Simulation summary

Within GW (G₀W₀@PBEsol), zinc-blende ZnS (space group F-43m) (+1% biaxial strain in the (001) plane, other dimensions held) is found to have a calculated band-gap energy of 3.2 eV. When unstrained ZnS (sphalerite, F-43m) is measured, the band gap is 3.6 eV (at Γ). Within PBE, MoWTaN₃ (space group R3) is found to have an electronic DOS in a window of about ±0.2 eV centered on the Fermi energy of 0.483 states/eV per atom. Within PBE, MgSb2O6 (space group P42/mnm) (-1.5% biaxial strain in the (001) plane) is found to have a minimum optical phonon frequency ω_min at the Γ point (imaginary modes negative) of 105.9 1/cm. Nb₇Zr (space group P2/m) was studied in optB88-vdW, where its electronic DOS in a window of about ±0.2 eV centered on the Fermi energy equals 1.567 states/eV per atom. silver chromium dioxide (AgCrO₂) (space group C2/m) (-1% biaxial strain in the (100) plane) was studied in MACE-MPA-0 (machine-learned potential) (remark: doubtful), where its E_strained − E_unstrained equals 2.177 meV per atom and its avg. in-plane stress (+ = tension) equals -2.708 GPa. Within HSE06@PBE, Cd2Zn2S3Se (space group P3m1) is found to have a calculated Eg (direct) of 1.652 eV. ZnMgF₄ (space group I4₁/amd) was studied in PBE+D3, where its me* equals 0.45 m0. magnesium germanium nitride (MgGeN₂) (space group P3m1) (-1.5% biaxial strain in the (0001) plane) was studied in PBEsol, where its cell parameter a equals 3.165 angstrom, its lattice parameter c equals 5.423 angstrom, its mass per unit volume equals 4.411 g/cm³, its average nearest-neighbor distance ⟨dNN⟩ equals 1.873 angstrom, its distance from nitrogen to the furthest atom in its first coordination sphere equals 2.148 angstrom and its out-of-plane strain ε⊥ for the (0001) orientation equals 0.743 %. When unstrained MgGeN2 (Pna21) is measured, the density is 4.41 g/cm³ (X-ray density, X-ray powder diffraction). VHfSSe3 (space group P3m1) (spins ferromagnetic) was studied in vdW-DF-cx, where its magnetic moment per atom equals 0.2 μB/atom. Li2TaNbO6 (space group C2) (-1% uniaxial strain along [001]) was studied in PBEsol, where its me* equals 1.54 m0. Within PET-OMat-S (machine-learned potential), AgCsF₃ (space group I4/mcm) (-1.2% biaxial strain in the (100) plane) is found to have a volume per atom of 19 Å³ per atom. In experiments on unstrained AgCsF3 (I4/mcm), the volume is 17.94 Å³/atom (diffraction). Within r2SCAN, Mo₃WS₆Se₂ (space group Pm) (remark: doubtful: it includes the strain energy of another functional's geometry) is found to have a formation energy per atom of -0.9 eV per atom. PbRbI₂Br (space group Pmmm) (at 1.5 GPa) was studied in r2SCAN, where its volume per atom equals 42 Å³ per atom. Within PET-MAD-S 1.6 (machine-learned potential), layered hexagonal scandium mononitride (-3% uniaxial strain along [0001]) is found to have a volume per atom of 13 Å³ per atom. In experiments on unstrained ScN (Fm-3m), the volume is 10.94 Å³/atom (diffraction). Bi₂Co₂BaO (space group P4/mmm) was studied in HSEsol, where its magnetic moment per atom equals 0.7 μB/atom. MoW₃S₆Se₂ (space group P3m1) (-1.5% uniaxial strain along [11-20]) was studied in PBE+D3(BJ), where its volume per atom equals 18 Å³ per atom. Ti2NbVO8 (space group Cm) was studied in PBE+U, where its maximum spin magnetic moment on a single atom equals 1.144 μB. Within LDA, SiAl₂ (space group P3̄m1) (on the lattice of GaAl2) is found to have a calculated band-gap energy of 0.0 eV. Nb₂TiHfC₂N₂ (space group P3m1) was studied in PBE, where its electronic DOS in a window of about ±0.2 eV centered on the Fermi energy equals 0.235 states/eV per atom. Within r2SCAN, a two-dimensional structure of Ge₂MoCrSe₆ (remark: not the ground state) is found to have an ionization potential of 5.7 eV. LaScSi₂O₇ (space group C2) was studied in r²SCAN0, where its calculated band-gap energy equals 7.8 eV. fluorite cadmium(II) fluoride (space group Fm3̄m) (at 8 GPa) was studied in PBEsol, where its me* equals 0.37 m0. Experiment gives CdF2 (Fm-3m) at ambient pressure an electron mass of 0.4 m_e. 3C-SiC (space group F-43m) (+2% uniaxial strain along [001], other dimensions held) was studied in GFN1-xTB (tight binding) (remark: without LO-TO splitting), where its ω_max(Γ) equals 667 1/cm. Experiment gives unstrained SiC (3C (zinc blende), F-43m) a highest zone-centre phonon of 797.5 cm⁻¹ (292 K, FTIR reflectance). Within PBEsol, TiZr₂HfO₈ (space group P4̄2m) (+0.75% biaxial strain in the (001) plane) (remark: doubtful) is found to have a me* of 1.93 m0. Within LAK, diamond cubic elemental silicon (remark: without LO-TO splitting) is found to have an ω_max(Γ) of 520 1/cm. When it is measured, the highest zone-centre phonon is 521 cm⁻¹ (diamond, Raman scattering). Within AM05, TlGaPAs (space group Pmm2) (+1.5% biaxial strain in the (001) plane) is found to have a minimum optical phonon frequency ω_min at the Γ point (imaginary modes negative) of 51.41 1/cm. Within LDA, 1T-TiSe2 (space group P-3m1) (remark: without LO-TO splitting) is found to have an ω_max(Γ) of 316 1/cm. B₄NP₃ (space group Pmm2) was studied in PET-MAD-S 1.6+D3(BJ) (machine-learned potential), where its incompressibility equals 191 GPa. fluorite-type CoSi2 (space group Fm-3m) (+1.6% biaxial strain in the (110) plane, other dimensions held) was studied in PET-MAD-S 1.6 (machine-learned potential), where its minimum optical phonon frequency ω_min at the Γ point (imaginary modes negative) equals 276.4 1/cm. Within PBE, TaV3N4 (space group R-3m) is found to have a calculated band-gap energy of 0.0 eV. SnGeO₄ (space group Cmmm) was studied in PET-OMat-S+D3(BJ) (machine-learned potential), where its minimum optical phonon frequency ω_min at the Γ point (imaginary modes negative) equals 87.73 1/cm. Within PBE, SnGe (space group P6₃mc) (at 6 GPa) is found to have an enthalpy difference with respect to the zincblende (ZB) structure of 14.74 meV per atom.